Simulation summary

LiTe3Zr2 [R3m] was studied in r²SCAN, where its V/N equals 25 A^3/atom.
BaNbVO6 [Pc] was studied in r²SCAN, for one domain at 0 K, where its unsigned longitudinal piezoelectric modulus d in the c direction equals 3.8 pC/N.
Within r²SCAN, SrMgGe [Pnma] is found to have an ε_inf of 16.07, a lowest optical phonon frequency at Γ of 82 cm-1 and a highest phonon frequency at Γ with the non-analytical term correction of 258 cm-1.
Within r²SCAN, CCaF4KLuN2 [Pnma] is found to have a mass per unit volume of 3.65 g cm⁻³, a decomposition energy ΔE_d (compound minus competing phases) of 55 meV/atom and a cohesive energy of 5.55 eV atom⁻¹.
Within r²SCAN+rVV10, BaC [C2/m] is found to have a V/N of 34 A^3/atom.
Within r²SCAN, TbPd2Ge2 [I4/mmm] is found to have a ΔE_f of -0.9 eV atom⁻¹.
ZnV2O6 [C2] was studied in r²SCAN+rVV10, where its mass per unit volume equals 3.21 g cm⁻³ and its cohesive energy equals 5.50 eV atom⁻¹.
alpha-O7V2Zn2 was studied in r²SCAN, where its ΔE_f equals -2.2 eV atom⁻¹.
FeP2Ti2 [I-42d] was studied in GGA-PBE, where its V/N equals 15 A^3/atom.
O5V2 [P4/nmm] was studied in r²SCAN+rVV10, where its conduction-band effective mass equals 1.56 mₑ.
Within r²SCAN, BrKO4SZn [P4/n] is found to have a mass per unit volume of 3.38 g cm⁻³, a decomposition energy ΔE_d (compound minus competing phases) of 19 meV/atom and a cohesive energy of 3.92 eV atom⁻¹.
Within r²SCAN, As4BaCu4Ra [P4/nmm] is found to have a V/N of 21 A^3/atom.
Within r²SCAN, of the electrons alone, at long wavelengths, BiLiSn2Te4 [C2/m] is found to have a birefringence of 1.025 and an index of refraction of 5.744.
Within r²SCAN, P2Sn2Sr [R-3m] is found to have a ΔE_f of -0.6 eV atom⁻¹.
Within r²SCAN+U, BaNi2O6Ra [P6_3/mmc] is found to have a mass per unit volume of 7.37 g cm⁻³, a decomposition energy ΔE_d (compound minus competing phases) of 169 meV/atom and a density of states at the Fermi energy of 0.21 per eV per atom.
Within GGA-PBEsol, ZrBe2 [P63/mmc] is found to have a ΔE_f of -0.2 eV atom⁻¹.
Li6SrIr [R-3m] was studied in r²SCAN, where its V/N equals 21 A^3/atom.
Within GW (G₀W₀@r²SCAN), CaSb2O6 [P63/mcm] is found to have a calculated energy gap of 5.4 eV. Experimentally, CaSb2O6 (layered structure, P-31m) has a band gap of 3.6 eV.
Zr(SO4)2 [P-3m1] was studied in r²SCAN, where its ΔE_f equals -2.0 eV atom⁻¹. Measurements on Zr(SO4)2 (Pnma) find a formation enthalpy of -2243.5 kJ/mol (298.15 K).
LuPd2Sn [Fm-3m] was studied in r²SCAN, for the best-conducting or the mean polarisation, where its lowest plasmon energy for the electric field along the most conductive direction or averaged over directions equals 13.11 eV.
Ti3B2C2 [R-3m] was studied in r²SCAN, where its phonon contribution to the resistivity at room temperature along the best-conducting axis equals 8.97 micro-ohm cm, its ratio of the resistivity along the least conductive direction to that along the most conductive equals 1.03, its phonon-limited resistivity at 77 K from the Ziman formula (r2SCAN) equals 0.26 micro-ohm cm, its r2SCAN relative temperature coefficient of the electron-phonon resistivity, d(ln ρ)/dT, at room temperature equals 0.558 % per K, its τ_Drude (300 K, r2SCAN) equals 36.6 fs and its intraband plasma energy at the r2SCAN level equals 3.82 eV.
AlLa2RuSi [Imm2] was studied in r²SCAN, where its net magnetization equals 0.0 μB per atom.
Within r²SCAN, In3Li2 [P-3m1] is found to have a V/N of 21 A^3/atom.
H3LiO2Sc2 [R3m] was studied in r²SCAN, where its calculated min. direct gap equals 1.37 eV.
As2Au2Th [P-3m1] was studied in r²SCAN, where its ΔE_f equals -0.7 eV atom⁻¹.
IrTe2 [C2/m] was studied in r²SCAN, where its integrated solar absorptance A_sol of an optically flat surface equals 52 %, its Q_LSP (−ε′/ε″) at 250 nm equals 0.14, its reflectance at 250 nm equals 44 %, its luminous transmittance in daylight (10 nm film) equals 21 % and its difference in %R between polarizations (λ = 250 nm) equals 7 points.
Within r²SCAN, CuPS3Zn4 [P3m1] is found to have a r2SCAN-calculated ε_inf of 7.72.
Sc2ZnSn [Fm-3m] was studied in r²SCAN (remark: the magnetic order is undecided), where its maximum magnetic moment on an individual atom equals 0.20 Bohr magnetons, its magnetization equals 0.00 T, its abs((N_↑ − N_↓)/(N_↑ + N_↓)) at E_F equals 0.0 % and its ferromagnetic stabilization energy relative to the lowest competing magnetic order equals -3 meV per magnetic atom.
layered LiCoO2 [R-3m] (element: Li) was studied in PBEsol, harmonic, where its PBEsol frequency of the lowest zone-center optical mode (imaginary given as negative) equals 240 cm-1, its PBEsol wavenumber of the highest mode at q = 0 with no LO-TO correction equals 585 cm-1, its minimum phonon wavenumber over wave vectors that double the unit cell (DFT-PBEsol, negative when imaginary) equals 84 cm-1, its largest imaginary phonon frequency from PBEsol (shown as negative, 0 if none) equals 0 cm-1, its ω_max (PBEsol phonons) equals 624 cm-1 and its average phonon wavenumber in GGA-PBEsol equals 410 cm-1. In the lab, it shows a highest zone-centre phonon of 595 cm⁻¹ (rhombohedral layered, Raman spectroscopy).
B1 OSr was studied in HSE, where its calculated min. direct gap equals 4.89 eV. When it is measured, the smallest direct gap is 5.79 eV (NaCl type, single crystal, 2 K, direct gap at X point).
Within r²SCAN, NaLi(NO3)2 [R-3] is found to have a net magnetization of 0.0 μB per atom.
Within r²SCAN+rVV10, Si2P4O3F2 [P21] is found to have a decomposition energy ΔE_d (compound minus competing phases) of 37 meV/atom.